{"formula": "tetragonal zircon bismuth orthovanadate", "experiment": "a = 7.303 Å (dreyerite, zircon type, single crystal, X-ray diffraction)", "xc": "r2SCAN0", "a [angstrom]": 7.261, "c lattice constant [angstrom]": 6.398}
{"formula": "inverse Heusler Fe2CoGa", "xc": "HSE06+D3", "a [angstrom]": 5.744}
{"formula": "double perovskite Cs2NaFeCl6", "sg": "Fm-3m", "case": "on the r2SCAN+U+rVV10 structure", "experiment": "band gap 2.48 eV (cubic ordered double perovskite, single crystal, 90 K, optical absorption)", "xc": "PBEsol-1/2", "calculated direct band gap [eV]": 1.62}
{"formula": "AlN (aluminium nitride)", "sg": "#216", "experiment": "AlN (P63mc): volume 10.43 Å³/atom (diffraction)", "xc": "AM05", "atomic volume [A^3/atom]": 10.5}
{"formula": "RbTbSe2", "sg": "R-3m", "xc": "GGA-PBEsol", "E_form [eV per atom]": -1.74}
{"formula": "rock-salt ytterbium(II) selenide", "xc": "AM05", "stiffness matrix element C33 [GPa]": 154, "stiffness matrix element C44 [GPa]": 30.7, "stiffness matrix element C66 [GPa]": 30.7}
{"formula": "cubic Laves phase ZrMo2", "experiment": "volume 18.20 Å³/atom (diffraction)", "xc": "HSEsol", "atomic volume [A^3/atom]": 17.7}
{"formula": "USi3 (uranium trisilicide)", "sg": "#221", "experiment": "formation enthalpy -31.6 kcal/mol (298 K)", "xc": "vdW-DF2", "E_form [eV per atom]": -0.07}
{"formula": "argyrodite-type Ag7AsS6", "experiment": "formation enthalpy -201.9 kJ/mol (powder, 298 K, EMF with solid electrolyte)", "xc": "GGA-PBE", "E_form [eV per atom]": -0.07}
{"formula": "tugarinovite (molybdenum(IV) oxide)", "experiment": "volume 10.96 Å³/atom (diffraction)", "xc": "BLYP", "atomic volume [A^3/atom]": 11.5}
{"formula": "eskolaite (chromic oxide)", "experiment": "a = 4.96, c = 13.584 Å", "xc": "r2SCAN0", "a [angstrom]": 4.942, "c lattice constant [angstrom]": 13.542}
{"formula": "permingeatite (Cu3SbSe4)", "xc": "r2SCAN+rVV10", "crystal cohesive energy [eV per atom]": 3.47}
{"formula": "Heusler Ni2TiGa", "experiment": "volume 12.71 Å³/atom (diffraction)", "xc": "revTPSS", "atomic volume [A^3/atom]": 12.3}
{"formula": "alunite (KAl3(SO4)2(OH)6)", "xc": "vdW-DF-cx", "shear modulus of a randomly oriented polycrystal [GPa]": 52.6, "orientation-averaged Young's modulus [GPa]": 123, "isotropic Poisson's ratio": 0.171, "stiffness matrix element C11 [GPa]": 185, "stiffness matrix element C12 [GPa]": 45.7, "stiffness matrix element C13 [GPa]": 24.4}
{"formula": "Hg3Se2Br2", "sg": "#12", "experiment": "a = 17.529, b = 9.408, c = 9.775 Å (on the paper's own axes)", "xc": "BEEF-vdW", "a [angstrom]": 18.902, "length of lattice vector b [angstrom]": 9.734, "c lattice constant [angstrom]": 10.014, "lattice angle β [deg]": 90.47}
{"formula": "CuSe3Br", "sg": "#53", "experiment": "a = 14.363, b = 4.488, c = 7.696 Å (diffraction, on the paper's own axes)", "xc": "B3LYP", "a [angstrom]": 14.656, "length of lattice vector b [angstrom]": 5.327, "c lattice constant [angstrom]": 7.670}
{"formula": "Ni2B (dinickel boride)", "sg": "#140", "experiment": "a = 4.98, c = 4.24 Å (CuAl2 type (C16))", "xc": "r2SCAN+D3", "a [angstrom]": 4.907, "c lattice constant [angstrom]": 4.191}
{"formula": "RbTiO(AsO4)", "sg": "Pna21", "experiment": "a = 13.261, b = 6.679, c = 10.769 Å (295 K, diffraction, on the paper's own axes)", "xc": "GGA-PBEsol", "a [angstrom]": 13.260, "length of lattice vector b [angstrom]": 6.679, "c lattice constant [angstrom]": 10.767}
{"formula": "tetragonal potassium dioxide", "xc": "r²SCAN", "crystal cohesive energy [eV per atom]": 3.09}
{"formula": "BaMn2As2 (barium manganese arsenide)", "sg": "#139", "xc": "r2SCAN0", "calculated direct band gap [eV]": 2.27}
{"formula": "Ba3Cr2O8 (barium chromate(V))", "sg": "#166", "xc": "PBE+U", "net spin moment [μ_B/atom]": 0.15}
{"formula": "EuGa2Se4", "sg": "#70", "xc": "B3LYP", "net spin moment [μ_B/atom]": 0.00}
{"formula": "ottemannite ditin trisulfide", "experiment": "a = 8.878, b = 3.751, c = 14.02 Å (diffraction, on the paper's own axes)", "xc": "AM05", "a [angstrom]": 9.038, "length of lattice vector b [angstrom]": 3.755, "c lattice constant [angstrom]": 14.110}
{"formula": "rock-salt SrS", "sg": "Fm-3m", "case": "on the r2SCAN+rVV10 structure", "experiment": "smallest direct gap 4.83 eV (NaCl type, single crystal, 2 K, direct gap at X point)", "xc": "G0W0 from HSE06", "calculated direct band gap [eV]": 5.11}